C16H22N8O (C2): theory against experiment

Volume: calculated: r²SCAN+rVV10 9.09 Å³/atom | expt.: 9.67 Å³/atom (120 K, diffraction)